HfO<sub>3</sub>Pd (No. 148) was studied in PBEsol (remark: doubtful: the cell's symmetry or starting geometry may have kept it from a lower structure), where its calculated band gap equals 0.00 eV.
CMoNNb (No. 186) was studied in PBE, where its formation energy from the elements equals -0.53 eV/atom.
Within r2SCAN, a PbTe(010) slab (No. 194) (11.6 Å thick film) is found to have an ionization potential of 4.85 eV. As measured, PbTe (Fm-3m) has an ionisation energy of 5 eV (photoemission threshold).
a Hg<sub>3</sub>SeTe<sub>4</sub>Zn<sub>2</sub>(11-20) slab (No. 160) (8.8 Å thick film) was studied in r²SCAN+D4, where its calculated lowest direct band-gap energy E<sub>dir</sub> equals 1.347 eV.
cubic perovskite Br<sub>3</sub>CdCs was studied in r2SCAN, where its calculated band gap equals 1.40 eV. Experiment gives Br3CdCs (P63/mmc) an optical gap of 4.1 eV (experimental value quoted from earlier work).
ordered Si<sub>0.5</sub>Ge<sub>0.5</sub> (No. 45) was studied in GFN1-xTB (tight binding), where its average DOS within approximately ±0.4 eV of the Fermi level equals 0.152 states/eV per atom and its enthalpy of mixing ΔH<sub>mix</sub> with respect to pure Ia-3 silicon and Ia-3 germanium equals -70.34 meV/atom.
Within PBE+D3(BJ), neutral gallium on the tellurium site (next to 3 Ga) in Ga<sub>3</sub>InSe<sub>2</sub>Te<sub>2</sub> (No. 156) (32 atoms/cell) is found to have a mean outward displacement of first-shell atoms from the defect site of 0.014 Å and a displacement d<sub>max</sub> of the most displaced host atom of 0.078 Å.
The (0001) surface of α-Al2O3 (R-3c) (4.3 Å film) was studied in r2SCAN (remark: doubtful: it includes the strain energy of another functional's geometry), where its surface energy equals 2.00 J/m². In experiments on Al2O3 (R-3c), the mean surface energy is 1 J/m² (from equilibrium with liquid nickel, sessile drop).
FeNi (No. 12) was studied in PBE, where its average DOS within approximately ±0.2 eV of the Fermi level equals 0.904 states/eV per atom, its average v<sub>F</sub> equals 2.726 10⁵ m/s, its spin polarization around the Fermi energy equals -59.73 % and its max. atomic spin moment m<sub>s</sub> equals 2.520 μB. Measurements on Fe0.5Ni0.5 (alloy, Fm-3m) find an ordered moment of 2.6 μB (for Fe, neutron diffraction and magnetometry).
Within LDA, a GaSb(110) slab (4.3 Å thick film) is found to have an average nearest-neighbor distance ⟨d<sub>NN</sub>⟩ of 2.582 Å, a slab thickness between the outermost nuclei of 2.721 Å and a shortest interatomic distance d<sub>min</sub> of 2.582 Å.
Within PBE+D3(BJ), an atomically thin sheet of BiI<sub>6</sub>Sb (No. 149) (layer count 2) is found to have an electron affinity χ of 3.99 eV.
Br<sub>9</sub>Cs<sub>2</sub>RbSn<sub>3</sub> (No. 164) was studied in SevenNet-0 (machine-learned potential) (remark: doubtful: the cell and its end members may not have kept one structure), where its energy of mixing ΔE<sub>mix</sub> (reference states: CsSnBr<sub>3</sub> and RbSnBr<sub>3</sub>, both in space group Pm-3m) equals -0.055 meV/atom.
Within PBE, the (11-20) surface of CdInAlO4 (R3m) (5.0 Å film) is found to have a surface energy of 0.90 J/m².
Within LAK, an atomically thin sheet of alpha-SeSn (layer count 4) is found to have a calculated band gap of 1.17 eV. In the lab, SeSn (alpha phase, Pnma) shows a band gap of 1.4 eV (few layers, film, 6 layers, 4.2 K, scanning tunneling spectroscopy).
A neutral W vacancy in W2MoSi6 (C222) (36-atom cell, from the pure elements) was studied in PBEsol, where its energy of formation equals 2.45 eV.
The (101) surface of tetragonal TlSe (I4/mcm) (5.4 Å film) was studied in PBE0@PBE, where its ionization potential equals 6.15 eV.
Within LDA, WMoSe4 (C2/m) is found to have a calculated band gap of 0.81 eV. Experiment gives Mo0.5W0.5Se2 (monolayer, P63/mmc) an optical gap of 1.57 eV (monolayer, 300 K, photoluminescence).
A neutral germanium-site vacancy in a sheet of GeSb<sub>2</sub>Se<sub>4</sub> (28 atoms/cell) was studied in rev-vdW-DF2 (remark: doubtful), where its electron work function equals 5.04 eV.
Within PBEsol, the (100) surface of Sr2Bi (I4/mmm) (5.0 Å film) is found to have an electron affinity χ of 2.21 eV.
Within PBE+D3(BJ), Se (No. 152) is found to have a polycrystalline shear modulus in the Voigt-Reuss-Hill approximation of 18.50 GPa, an E<sub>Hill</sub> of 45.29 GPa, an elastic constant C<sub>11</sub> of 35.20 GPa, an elastic constant C<sub>12</sub> of 9.67 GPa, an elastic constant C<sub>13</sub> of 26.03 GPa and an elastic constant C<sub>33</sub> of 97.98 GPa. In the lab, it shows a shear modulus of 6.46 GPa (gray), a Young's modulus of 23.4 GPa (trigonal, isotropic value calculated from elastic data), a C11 of 18.6 GPa (trigonal, single crystal, 298 K), a C12 of 7.3 GPa (trigonal, single crystal, 298 K), a C13 of 20.2 GPa (at room temperature, on a single crystal) and a C33 of 74.1 GPa.
A film with its surfaces parallel to the (110) planes of AsIn (~9 Å thick, outermost As replaced by N) was studied in HSE06@PBE, where its electron affinity χ equals 5.14 eV.
Within MACE-MPA-0 (machine-learned potential), CoGePtSi (No. 4) is found to have a bulk modulus B of 148 GPa.
a wurtzite MgSe(11-20) slab (No. 186) (8.4 Å thick film) was studied in PBEsol, where its average nearest-neighbor distance ⟨d<sub>NN</sub>⟩ equals 2.516 Å, its slab thickness between the outermost nuclei equals 6.671 Å and its shortest interatomic distance d<sub>min</sub> equals 2.493 Å.
Within r²SCAN+D3(BJ)-ATM, V substituting for Ta in TaMoS3Te (P3m1) (1 in 4) is found to have an average DOS within approximately ±0.4 eV of the Fermi level of 0.228 states/eV per atom, a spin polarization around the Fermi energy of -6.25 %, a net spin magnetization integrated over the cell of 2.417 μB and a max. atomic spin moment m<sub>s</sub> of 1.472 μB.